Computed values

With PET-OMat-S (machine-learned potential), we obtain for hexagonal Ta5Si3 [P63/mcm] a volume of 16 Å³/atom. Measurements on Ta5Si3 (I4/mcm) find a volume of 15.44 Å³/atom (diffraction).
With GGA-PBEsol, we obtain for orthorhombic Al4Sb3P [Amm2, No. 38] (Imm2 order) an energy relative to the P-43m order of 9.590 meV/atom.